First-principles data

In5Al3P7As [Cm], -1.5% biaxial strain in the (001) plane by PET-OMAD-S (machine-learned potential) → cell volume per atom 23 Å³/atom
B2 AlNi, (001) in-plane biaxial strain of -1.5% by revPBE → cell volume per atom 12 Å³/atom [experiment: unstrained AlNi (Pm-3m): volume 11.96 Å³/atom (diffraction)]
MoO₆Sr₂Zn [I4/m, #87] by MACE-MPA-0 (machine-learned potential) → cell volume per atom 13 Å³/atom [experiment: volume 12.46 Å³/atom (diffraction)]
C₃GePb₄ [P6₃mc, #186] by rev-vdW-DF2 → cell volume per atom 22 Å³/atom
NiPdPt₂Si₄ [Pm, #6], (001) in-plane biaxial strain of +0.75% by PBEsol → cell volume per atom 14 Å³/atom
Fe₂Nb₂O₉Zn₂ [Cc, #9] by PBE+U → cell volume per atom 12 Å³/atom
OV [R-3m, #166], uniaxial strain ∥ [0001]: -0.5% by PBE → cell volume per atom 10 Å³/atom [experiment: unstrained OV (Fm-3m): volume 8.57 Å³/atom (diffraction)]
InAlN2 [I-42d] by PBE → cell volume per atom 13 Å³/atom
MoSi2-type CuHf₂ [I4/mmm, #139] by PBEsol → cell volume per atom 18 Å³/atom [experiment: volume 18.64 Å³/atom (diffraction)]
rock-salt GeSe by LDA → cell volume per atom 21 Å³/atom [experiment: GeSe (Pnma): volume 22.91 Å³/atom (diffraction)]
Al₄IrNiPt₂ [Pmm2, #25] by PBEsol → cell volume per atom 14 Å³/atom
HgSe₃Sn₂ [P-3m1, #164] by PBE → cell volume per atom 26 Å³/atom
delta-AuSn [P6₃/mmc, #194], (10-10) in-plane biaxial strain of +2% by PET-OMat-S (machine-learned potential) → cell volume per atom 24 Å³/atom [experiment: unstrained AuSn (P63/mmc): volume 22.35 Å³/atom (diffraction)]
HfZrN2 [P-3m1], +0.75% uniaxial strain along [11-20] by r2SCAN → cell volume per atom 12 Å³/atom
BiSbTe3 [Cm] by PBE+D3(BJ) → cell volume per atom 32 Å³/atom
CuPt-ordered GaAs₀.₅Sb₀.₅, (11-20) in-plane biaxial strain of +2.4% by PET-OMat-S (machine-learned potential) → cell volume per atom 28 Å³/atom
B₂Mn [P6/mmm, #191], (0001) in-plane biaxial strain of +1.5% by PBEsol → cell volume per atom 8 Å³/atom [experiment: unstrained B2Mn (P6/mmm): volume 7.93 Å³/atom (diffraction)]
sphalerite (SZn), uniaxial strain ∥ [110]: -1% by Stillinger-Weber (force field) → cell volume per atom 20 Å³/atom [experiment: unstrained SZn (F-43m): volume 20.51 Å³/atom (diffraction)]
O₄SnTi [P-3m1, #164] by PBE → cell volume per atom 27 Å³/atom
La₃Zn [Pm-3m, #221] by PBEsol → cell volume per atom 29 Å³/atom
AlGaO₃ [Cm, #8] by SevenNet-l3i5 (machine-learned potential) → cell volume per atom 10 Å³/atom
GeNi₂Ru [Fm-3m, #225] by PBE → cell volume per atom 13 Å³/atom
ordered Hf₀.₂₅Zr₀.₇₅O₂ [P-4m2, #115], (100) in-plane biaxial strain of +2.25% by PBE → cell volume per atom 12 Å³/atom
FeLiO₄P [I-4, #82], spin-restricted by r2SCAN → cell volume per atom 12 Å³/atom [experiment: FeLiO4P (Pnma): volume 10.40 Å³/atom (293 K, diffraction)]